Calculated properties

Compound, Symmetry, Case, experimental value, Theory, Remark, Theoretical band gap [eV]
Mo1 Ni2 Pt1, No. 119, "(100) surface plane, 7.3 Å thick film", -, PBEsol+DMFT, -, 0.0
HfZr2NbN4, R3m, "(11-20) surface, 6.4 Å film", -, HSE03, -, 0.0
Sc6In2O, Fm-3m, "(111) surface, 15.4 Å film", -, DFT (PBEsol), -, 0.0
C2 Ni1 Sc1, No. 129, "(100) surface plane, 6.7 Å thick film", -, r²SCAN+rVV10, -, 0.0
F1 Mn1 Ra1 Sb1, No. 129, "(100) surface plane, 9.0 Å thick film", -, DFT (PBEsol), not the ground state, 0.0
Co8 Mo1, No. 139, -, -, HSE12s, -, 0.0
Al3 Fe2 Ir1, No. 123, "(110) surface plane, 8.2 Å thick film", -, PBEsol+DMFT, -, 0.0
Al2 As1 B2 N3, No. 8, "(010) surface plane, 6.6 Å thick film", -, HSE12s+SOC, -, 1.6
hcp Ba, -, -, "Ba (Im-3m): band gap 0 eV (a metal, no gap)", r2SCAN meta-GGA, -, 0.0
MnFe2Al3, P4/mmm, "(101) surface, 5.4 Å film", -, HSE06 hybrid DFT, -, 0.0
In6 Ni1 Rh5, No. 10, "(001) surface plane, 13.7 Å thick film", -, HSEsol, -, 0.0
Cs1 Fe2 P2, No. 139, -, -, HISS, -, 0.0